MACE-MPA-0 (machine-learned potential) run on AgCuZn₄ in No. 123 finished: volume = 17.6 Å³ per atom
r2SCAN+D3(BJ) run on HfIn₃Nb₂Ti₆ in No. 65 finished: volume = 18.3 Å³ per atom
HSE06 run on CGe₂Si₅ in No. 25 finished: volume = 18.0 Å³ per atom
vdW-DF3-opt1 run on Cd₃MgS₂Se₂ in No. 160, under 1.5 GPa pressure finished: volume = 25.5 Å³ per atom
PBEsol run on As₃HfHgLa in No. 11 finished: volume = 22.3 Å³ per atom
MACE-MPA-0 (machine-learned potential) run on KAl2NbO6 in C2/m finished: volume = 12.2 Å³ per atom
r2SCAN run on Ba₂Cu₃O₆Sr in No. 12, +0.8% isotropic strain within the (100) plane finished: volume = 14.6 Å³ per atom
optPBE-vdW run on Au₄InSn₃ in No. 25 finished: volume = 24.1 Å³ per atom
LDA run on F₂Xe in No. 139, under 6 GPa pressure finished: volume = 15.6 Å³ per atom
r2SCAN run on rock-salt MgO, +2.4% isotropic strain within the (110) plane finished: volume = 9.6 Å³ per atom; vs expt.: unstrained MgO (Fm-3m): volume = 9.34 Å³/atom (296 K, diffraction)
PET-OMat-S (machine-learned potential) run on Mn₃Nb₂Ru₃TaTi₃ in No. 35 finished: volume = 14.6 Å³ per atom
SCAN+rVV10 run on ClLuO₄Sb₂ in No. 123 finished: volume = 15.1 Å³ per atom
BEEF-vdW run on AgAl4 in R-3m finished: volume = 16.7 Å³ per atom
PBEsol run on D022 TaPd3 in I4/mmm finished: volume = 14.9 Å³ per atom; vs expt.: volume = 15.01 Å³/atom (diffraction)
PBEsol run on Mo₂Nb₂Ti in No. 139 finished: volume = 16.3 Å³ per atom
TM run on BaLa2YRu in P4/mmm finished: volume = 35.6 Å³ per atom
r2SCAN run on K2RuBr6 in Fm-3m finished: volume = 30.6 Å³ per atom
MS-PBEl run on CaSbSc in No. 139 finished: volume = 28.3 Å³ per atom
MACE-MPA-0 (machine-learned potential) run on hexagonal Si₂W in No. 180, uniaxial [11̄00] strain of -1% finished: volume = 13.3 Å³ per atom; vs expt.: unstrained Si2W (I4/mmm): volume = 13.48 Å³/atom (diffraction)
r2SCAN run on MgZnO2 in R3m, +3.6% biaxial strain in the (10-10) plane finished: volume = 12.2 Å³ per atom
r2SCAN+SOC run on Pd4S in P-421c, +1.2% uniaxial strain along [100] finished: volume = 14.9 Å³ per atom
r2SCAN+SOC run on AlPt₆Sc in No. 123 finished: volume = 15.2 Å³ per atom
PET-MAD-S 1.6 (machine-learned potential) run on Cd₃S₂Te₂Zn in No. 156, under 6 GPa pressure finished: volume = 25.8 Å³ per atom
MACE-MPA-0 (machine-learned potential) run on O₈Sc₃Y in No. 8 finished: volume = 11.5 Å³ per atom
HSE06 run on In2AlGaN3As in Cm finished: volume = 15.7 Å³ per atom
r2SCAN run on Cd₃HgTi₄ in No. 139 finished: volume = 18.6 Å³ per atom
HSE06 run on AsIn₄P₃ in No. 156, uniaxial [0001] strain of +1.6% finished: volume = 26.6 Å³ per atom
MS1 run on Hf₂InN in No. 194 finished: volume = 16.5 Å³ per atom
PBEsol run on Cs₂InTe₂Tl in No. 6, 1/1 superlattice finished: volume = 43.4 Å³ per atom
PBEsol run on zinc-blende BP in F-43m, -1.2% uniaxial strain along [001] finished: volume = 11.5 Å³ per atom; vs expt.: unstrained BP (F-43m): volume = 11.68 Å³/atom (diffraction)
HSE06 run on AuCCrLu₂ in No. 123, under 4 GPa pressure finished: volume = 17.7 Å³ per atom
revTPSS run on MgTiN2 in R-3m, at 3 GPa finished: volume = 9.7 Å³ per atom